C2H3KS3 (P21/c): theory against experiment

Volume. Calculations give 17.39 Å³/atom with r2SCAN+rVV10. Measurements give 17.98 Å³/atom (200 K, diffraction).